Calculated properties

Li6S2HCl (space group #5) / PET-OMat-S (machine-learned potential) / energy of formation -1.16 eV/atom
CdCu3O4 (space group #221) / DFT (PBE) (remark: doubtful: it includes the strain energy of another functional's geometry) / energy of formation -0.41 eV/atom
CaMnS3 (space group #186) / DFT-LDA (remark: doubtful: it includes the strain energy of another functional's geometry) / energy of formation -1.17 eV/atom
Na2YTe2F (space group Cmmm) / WC / energy of formation -1.71 eV/atom
NaFeF4 (space group #14) / PBE+U / energy of formation -2.82 eV/atom
MnCo2Ge (space group Fm-3m) / DFT (PBEsol) / energy of formation -0.28 eV/atom; vs lab value: formation enthalpy -127 kJ/mol (give or take 0.031, at 298 K, by direct synthesis calorimetry)
SrAl2TiO6 (space group #123) / r2SCAN meta-GGA / energy of formation -2.94 eV/atom
CoNiCu (space group P3m1) / DFT (PBEsol) (remark: doubtful: it includes the strain energy of another functional's geometry) / energy of formation 0.07 eV/atom
ordered K0.5Li0.5TaO3 (space group #146) / r2SCAN meta-GGA / energy of formation -2.88 eV/atom
Co3Au5 (space group #99) / DFT (PBE) / energy of formation 0.13 eV/atom
MoC (space group #194) / SevenNet-0 (machine-learned potential) / energy of formation -0.10 eV/atom; vs lab value: MoC (phase not stated): formation enthalpy -2 kcal/mol (298 K)
TaVO5 (space group #11) / optB86b-vdW / energy of formation -2.71 eV/atom
TiW (space group Pm-3m) / DFT (PBE) / energy of formation 0.11 eV/atom
Zr3Mn (space group #123) / DFT (PBEsol) (remark: doubtful: it includes the strain energy of another functional's geometry) / energy of formation 0.01 eV/atom
HfAlC2 (space group #166) / SevenNet-0 (machine-learned potential) / energy of formation -0.26 eV/atom
SrSeO4 (space group #216) / DFT (PBE) / energy of formation -1.38 eV/atom; vs lab value: SrSeO4 (P21/c): formation enthalpy -1142.6 kJ/mol (298 K)
FeS (space group #62) / PET-OMat-S (machine-learned potential) / energy of formation -0.31 eV/atom; vs lab value: FeS (phase not stated): formation enthalpy -100.5 kJ/mol (298 K)
MnFe4SiP2 (space group #140) / DFT (PBE) / energy of formation -0.31 eV/atom
tausonite (SrTiO3), started as Pmmm / DFT (PBE) / energy of formation -3.14 eV/atom; vs lab value: formation enthalpy -1671 kJ/mol (298 K, Kubaschewski's thermochemical tables)
PdAg5Sn2 (space group Pmm2) / rSCAN (remark: doubtful: it includes the strain energy of another functional's geometry) / energy of formation -0.07 eV/atom
CeCo2GeSi (space group #107) / MACE-MPA-0 (machine-learned potential) / energy of formation -0.67 eV/atom
Bi2IrAlO6 (space group #123) / LAK (remark: doubtful: it includes the strain energy of another functional's geometry) / energy of formation -1.40 eV/atom
SbBP2 (space group #156) / DFT (PBE) / energy of formation 0.21 eV/atom
ordered Ga0.5Al0.5N (space group #12) / r2SCAN meta-GGA / energy of formation -0.79 eV/atom